Simulation summary

When the (010) facet of orthorhombic NbMo in Cmmm, #65 (11.4 Å slab) is calculated with PBEsol, the average distance from each atom to its closest neighbor is 2.716 angstrom, the height difference between the highest and lowest nuclei in the film is 9.115 angstrom and the minimum nearest-neighbour distance is 2.660 angstrom.
We ran PBE on Ag2CuSn in P21/m (under -1.2% of biaxial strain in the (001) plane (on the ordered crystal's own axes)) and found that its density of states N(E) averaged over approximately EF ± 0.4 eV is 0.261 states/eV per atom.
We ran PBEsol on a neutral vacant N site (Va_N) in hexagonal MoN in P63/mmc, #194 (32-atom host supercell) and found that its average outward relaxation of the first-neighbor shell around the defect is -0.003 angstrom and its displacement d_max of the most displaced host atom is 0.056 angstrom.
We ran PBEsol on Si substituting for Ga (Si_Ga) (next to 6 Gd and 3 Mg) in hexagonal MgGdGa in P-62m, #189 (16.7% Si doping) and found that its total magnetic moment per cell is 42.7 μ_B and its highest spin magnetic moment among all atomic sites is 6.994 μ_B.
When rhombohedral MgZnGe2O6 in R3, #146 is calculated with PBEsol, the lattice constant a is 4.976 angstrom and the lattice parameter c is 13.84 angstrom.
When tetragonal Na4MgTe2BrCl in I4mm, #107 is calculated with LDA, the low-frequency dielectric constant is 13.5.
When the (100) facet of orthorhombic PtNiGe2 in Pmn21, #31 (5.4 Å slab) is calculated with PBEsol, the workfunction is 4.67 eV.
When In2GaAlN4 in I-4 is calculated with PBE0@PBE, the theoretical largest Eg near the Fermi energy is 2.669 eV and the theoretical electronic gap between occupied and empty levels is 2.669 eV.
When the neutral N self-interstitial (N_i) in tetragonal TiNb2CN2 in I4mm, #107 (30-atom host supercell) is calculated with PBE, the displacement d_max of the most displaced host atom is 0.443 angstrom.
When TiMoN2 in P-6m2 is calculated with PET-OMAD-S (machine-learned potential) (remark: without LO-TO splitting), the highest Γ-point phonon frequency is 605 cm⁻¹.
When monoclinic Al6As2PSb3 in Cm, #8 is calculated with PBEsol, the formation energy is -0.24 eV/atom.
When the (100) facet of tetragonal CeNi2Ge2 in I4/mmm, #139 (4.1 Å slab) is calculated with PBEsol, the theoretical Eg is 0.00 eV. In the lab, bulk CeNi2Ge2 (I4/mmm) shows a band gap of 0 eV (a metal, no gap).
We ran PBEsol on the (100) surface of TiTa in Cmmm (6.5 Å film) and found that its average distance from each atom to its closest neighbor is 2.727 angstrom, its height difference between the highest and lowest nuclei in the film is 4.686 angstrom and its minimum nearest-neighbour distance is 2.713 angstrom.
When rock-salt AlN is calculated with r2SCAN, the atomic volume is 8.2 Å³/atom. Experimentally, AlN (P63mc) has a volume of 10.43 Å³/atom (diffraction).
When Sc substituting for Y (Sc_Y) (10-fold site) in tetragonal Y5Ir3 in P4/ncc, #130 (1 in every 20 substituted) is calculated with PBE, the density of states N(E) averaged over approximately EF ± 0.4 eV is 0.685 states/eV per atom.
When HfTiGe2Si2 in F222 is calculated with MACE-MPA-0 (machine-learned potential) (remark: without LO-TO splitting), the highest Γ-point phonon frequency is 298 cm⁻¹.
When a neutral vacant N site (Va_N) in trigonal Ta6CN2 in P-31m, #162 (relative to the pure elements, supercell of 27 atoms) is calculated with MACE-MPA-0 (machine-learned potential), the E_f is 3.21 eV.
We ran PBE+D4 on neutral Li in an interstitial position (Li_i) in monoclinic BaS2 in C2/c, #15 (24-atom supercell, Ba-rich conditions) (remark: doubtful: it includes the strain energy of another functional's geometry) and found that its E_f is -0.58 eV.
When the (10-10) facet of rhombohedral ordered Cd0.5Mg0.5O in R-3m, #166 (3.6 Å slab) is calculated with PBE, the specific surface energy is 1.24 J m-2.
When the (001) surface of rock-salt CaO in Fm-3m (14.3 Å film) is calculated with PBE+D3(BJ), the E_vac − E_VBM is 3.64 eV.
We ran PBE on the (001) facet of orthorhombic Al2SiO5 in Cmcm, #63 (13.6 Å slab) and found that its EA is 2.80 eV.
When neutral Al on the P site (Al_P) in trigonal InAlPSb in P3m1, #156 (36-atom host supercell) is calculated with PBEsol, the average outward relaxation of the first-neighbor shell around the defect is 0.089 angstrom and the displacement d_max of the most displaced host atom is 0.213 angstrom.
When monoclinic Te2GeO6 in P21/c, #14 is calculated with PBEsol, the lattice constant a is 5.243 angstrom, the lattice parameter b is 6.858 angstrom, the lattice parameter c is 8.914 angstrom, the density ρ is 5.324 g/cm^3, the average distance from each atom to its closest neighbor is 1.897 angstrom and the β (conventional cell) is 124.4 degrees.
We ran revPBE on Sb substituting for Pb (Sb_Pb) in galena (PbS) (1 in every 16 substituted) and found that its theoretical largest Eg near the Fermi energy is 0.502 eV and its theoretical electronic gap between occupied and empty levels is 0.000 eV. Experimentally, undoped PbS (Fm-3m) has a band gap of 0.41 eV (bulk).